Computed values

Compound & Symmetry & Case & Functional & Remark & V/N [Å³ per atom] & experiment \\
\hline
TlSe-type TlInTe2 & I4/mcm & -1% biaxial strain in the (110) plane & CHGNet 0.3.0 (machine-learned potential) & - & 35.5 & unstrained TlInTe2 (I4/mcm): volume 32.38 Å³/atom (diffraction) \\
AsIn4P2Sb & R3m & - & r²SCAN & - & 28.7 & - \\
Cl2HfP2Sn & Pm & - & PBE+D3(BJ) & - & 21.8 & - \\
FeO2Zn & P4/mmm & - & r²SCAN & - & 9.8 & - \\
MnNi & R-3m & - & rVV10 & not the ground state; doubtful & 10.9 & MnNi (P4/mmm): volume 11.89 Å³/atom (diffraction) \\
EuO3Ti & Pm-3m & (110) plane strained biaxially by -2.4% & SevenNet-0 (machine-learned potential) & - & 11.8 & unstrained EuO3Ti (Pm-3m): volume 11.91 Å³/atom (diffraction) \\
CGe2Si & P-4m2 & (100) plane strained biaxially by +1% & r²SCAN & - & 16.6 & - \\
Al3Cu2 & P-3m1 & (0001) plane strained biaxially by +1.6% & PET-OMat-S (machine-learned potential) & - & 15.2 & - \\
In2SeS & R3m & -0.75% uniaxial strain along [0001] & PBE+D3(BJ) & - & 27.6 & - \\
Ga & Cmce & - & r²SCAN & - & 19.2 & volume 19.47 Å³/atom (diffraction) \\
Se4Sn5Te & C2/m & at 0.5 GPa & PET-MAD-S 1.6 (machine-learned potential) & - & 28.1 & - \\
Ca2ZrTiO6 & P4/mmm & - & AM05 & doubtful & 12.6 & - \\
Al2AsGaP2 & P3m1 & - & MS2 & - & 21.4 & - \\
Cs3F5Fe & P4/mbm & - & PBE+U & - & 24.4 & - \\
O2Ti & P42/nmc & at 16 GPa & rigid-ion Morse (force field) & doubtful: it relaxed to a cell whose proportions differ from the given one's by over 8% & 10.3 & O2Ti (P42/mnm) at ambient pressure: volume 10.40 Å³/atom (diffraction) \\
PdHg2Zn & Pmm2 & -3% biaxial strain in the (001) plane & optB88-vdW & - & 19.1 & - \\